Calculations on PbS2Sn (No. 2) with LDA yield a mean atomic volume of 23.6 A^3/atom.
With PET-OMat-S (machine-learned potential), we obtain for NbS5Ta (No. 74) (at 0.5 GPa) a mean atomic volume of 24.9 A^3/atom.
With rVV10, we obtain for Ni2FeClBr5 (P3m1) a mean atomic volume of 23.5 A^3/atom.
With rigid-ion Morse (force field), we obtain for ordered Ge0.25Si0.75O2 (No. 5) a mean atomic volume of 14.5 A^3/atom.
Calculations on ordered Na0.5Li0.5FeP (No. 99) (-0.5% biaxial strain in the (001) plane) with PBEsol yield a mean atomic volume of 14.7 A^3/atom.
Calculations on 2H-AlCuO2 (+2.4% biaxial strain in the (0001) plane) with rigid-ion Morse (force field) yield a mean atomic volume of 10.3 A^3/atom. Measurements on unstrained AlCuO2 (P63/mmc) find a volume of 9.99 Å³/atom (diffraction).
Calculations on MoN (P63/mmc) with PBE yield a mean atomic volume of 10.1 A^3/atom. In experiments on MoN (P63mc), the volume is 10.01 Å³/atom (diffraction).
Calculations on Sr2SnTiO6 (Amm2) with PBEsol yield a mean atomic volume of 13.0 A^3/atom.
With rev-vdW-DF2, we obtain for NbReS2Te2 (No. 187) a mean atomic volume of 22.0 A^3/atom.
Calculations on ordered Cd0.5Zn0.5S (No. 115) (-4.5% uniaxial strain along [100]) with PBE+D3 yield a mean atomic volume of 21.7 A^3/atom.
With EAM (force field), we obtain for Cu3Ni2 (No. 12) a mean atomic volume of 11.6 A^3/atom.
With GFN1-xTB (tight binding), we obtain for ordered Si0.5Ge0.5 (No. 8) a mean atomic volume of 23.1 A^3/atom.
With r2SCAN, we obtain for Hf5ZrN6 (P2/m) (-0.5% uniaxial strain along [010]) a mean atomic volume of 11.6 A^3/atom.
With PET-OMat-S (machine-learned potential), we obtain for GeZr (No. 63) a mean atomic volume of 21.6 A^3/atom.
Calculations on CeGa2Pd2 (No. 129) (-0.75% biaxial strain in the (110) plane) with PBEsol yield a mean atomic volume of 18.4 A^3/atom.
Calculations on CuS3TlZr (No. 63) with PET-OMat-S (machine-learned potential) yield a mean atomic volume of 22.1 A^3/atom.
With MACE-MPA-0 (machine-learned potential), we obtain for Mg6ZnS7 (R-3m) a mean atomic volume of 17.6 A^3/atom.
Calculations on ordered Hf0.5Zr0.5N (No. 187) (-3% biaxial strain in the (0001) plane) with PET-OMAD-S (machine-learned potential) yield a mean atomic volume of 11.1 A^3/atom.
With rigid-ion Morse (force field), we obtain for polar orthorhombic O2Zr a mean atomic volume of 11.4 A^3/atom. As measured, it has a volume of 11.28 Å³/atom (diffraction).
Calculations on Cu6S5Se (No. 8) with MACE-MPA-0 (machine-learned potential) yield a mean atomic volume of 17.6 A^3/atom.
Calculations on ordered AlSe0.5S0.5 (No. 187) with PBE+D4 yield a mean atomic volume of 22.9 A^3/atom.
Calculations on ordered FeGe0.25Si0.75 (No. 146) (+2% biaxial strain in the (0001) plane) with PBEsol yield a mean atomic volume of 11.3 A^3/atom.
Calculations on C2GePb3 (No. 156) (+1.5% uniaxial strain along [0001]) with PBE yield a mean atomic volume of 24.1 A^3/atom.
Calculations on LiO4Ti3 (No. 65) (at 20 GPa) with PBE yield a mean atomic volume of 8.5 A^3/atom.